Calculated properties

Q: What does HSE06@PBE give for KBBF (Be2KBO3F2)?
A: The calculated smallest direct gap is 7.780 eV.
Experiment gives Be2KBO3F2 (R32) an optical gap of 8.43 eV (UV absorption edge).

Q: What does HSE06@PBE give for Ta2LuYO8 in No. 5?
A: The calculated smallest direct gap is 6.096 eV.

Task: estimate the HSE06@PBE result for WSSe in P-6m2.
Answer: calculated smallest direct gap 1.523 eV
In the lab, WSSe (alloy, P63/mmc) shows an optical gap of 1.77 eV (1 layer, micro-photoluminescence peak).

Task: estimate the DFT (PBEsol) result for K2TaNbO6 in P4/mmm (+1.5% uniaxial strain along [100]).
Answer: calculated smallest direct gap 1.976 eV

Q: What does WC give for BiAlCa2O6 in No. 225 (under an applied pressure of 6 GPa)?
A: The calculated smallest direct gap is 1.044 eV.

Task: estimate the B3LYP result for zinc-blende lithium fluoride in No. 216.
Answer: calculated smallest direct gap 10.43 eV
Experimentally, LiF (Fm-3m) has a band gap of 14.2 eV.

Q: What does HSE06@PBE give for PbFI in No. 129?
A: The calculated smallest direct gap is 2.724 eV.

Q: What does DFT (PBE) give for SnGeSeTe in No. 160 (uniaxial strain ∥ [0001]: +2%)?
A: The calculated smallest direct gap is 0.462 eV.